Calculated properties

Within PBEsol, Pb2VO8Se2Cl (#4) is found to have an a-axis lattice constant of 8.338 Å, a b of 5.277 Å, a cell length c of 10.652 Å and a lattice angle β of 111.73 deg. As measured, it has a = 8.333, b = 5.317, c = 10.71 Å (single crystal, 293 K, single-crystal X-ray diffraction, on the paper's own axes).